| Crystal | Space group | Method | Result | experiment |
|---|---|---|---|---|
| monoclinic CuF2 | P21/c, No. 14 | LDA | length of lattice vector a 3.199 Å; b-axis length 4.501 Å; lattice constant c 5.237 Å; unit-cell angle β 120.76 deg | a = 3.294, b = 4.568, c = 5.358 Å (4.2 K, neutron powder diffraction, on the paper's own axes) |
| alpha-MnMoO4 | - | B3LYP | length of lattice vector a 10.606 Å; b-axis length 9.650 Å; lattice constant c 7.201 Å; unit-cell angle β 105.60 deg | a = 10.469, b = 9.516, c = 7.143 Å (single crystal, single-crystal X-ray diffraction, on the paper's own axes) |
| A15 Nb3Ir | - | LDA | length of lattice vector a 5.081 Å | a = 5.136 Å (Cr3Si type (A15)) |
| CrB-type NiB | - | revPBE | length of lattice vector a 2.966 Å; b-axis length 7.399 Å; lattice constant c 2.996 Å | a = 2.925, b = 7.396, c = 2.966 Å (diffraction, on the paper's own axes) |
| CsCl-type CsBr | Pm-3m, No. 221 | rVV10 | length of lattice vector a 4.278 Å | a = 4.287 Å (CsCl type, 288 K) |
| Hf2InC MAX phase | - | B3LYP | length of lattice vector a 3.353 Å; lattice constant c 14.887 Å | a = 3.3, c = 14.73 Å (MAX phase) |
| aluminum iodide AlI3 | P21/c, No. 14 | r2SCAN+rVV10 | length of lattice vector a 9.568 Å; b-axis length 6.048 Å; lattice constant c 11.899 Å; unit-cell angle β 107.98 deg | - |
| IrSn2 intermetallic | Fm-3m, No. 225 | r2SCAN | length of lattice vector a 6.367 Å | a = 6.338 Å (fluorite type) |